wurtzite CdSe [P63mc], -0.75% uniaxial strain parallel to [11-20]; MACE-MPA-0 (machine-learned potential); volume 30 Å³ per atom; vs experiment: unstrained CdSe (P63mc): volume 28.05 Å³/atom (diffraction)
magnesium cadmium zinc oxide MgCdZnO3 [P3m1], biaxially strained by -1.5% in the (0001) plane; PBEsol; calculated smallest direct gap 0.500 eV
GaAl2P2Sb [I-4m2], biaxially strained by +2% in the (001) plane; PET-OMat-S (machine-learned potential); volume 24 Å³ per atom
Ca-Zr-Pt compound CaZr2Pt2 [I4/mmm]; HISS; density of states within about 0.2 eV of the Fermi level 0.321 states/eV per atom
Sr2HgO2Cl2 [C2/m], biaxially strained by +1% in the (001) plane; HSE06; calculated band gap 4.9 eV
InGa2AlAs4 [Pmm2]; HSE06; volume 24 Å³ per atom
scandium gallium nitride ScGaN2 [Pmc21]; HSE06; calculated smallest direct gap 3.732 eV
Ba2PbSnSe3S [Pm], +2% uniaxial strain parallel to [001]; DD-r2SCANH; calculated band gap 2.1 eV
magnesium aluminum telluride MgAl2Te4 [R-3m]; r2SCAN+D3(BJ); volume 31 Å³ per atom
beryllium copper lead telluride BeCu2PbTe4 [I-4]; LDA; density of states within about 0.2 eV of the Fermi level 0.306 states/eV per atom
In3P2Sb [I-4m2], under 3 GPa; PET-OMAD-S (machine-learned potential); mean lattice thermal conductivity at 300 K 8.654 W/(m K); lattice thermal conductivity across the c axis at 300 K 10.24 W/(m K); mean lattice thermal conductivity at 300 K with a single isotope of each element 8.679 W/(m K)
BaMg2SeS2 [Immm], +1.5% uniaxial strain parallel to [001]; PBEsol; energy relative to the unstrained cell 1.360 meV/atom; uniaxial stress, positive in tension 1.224 GPa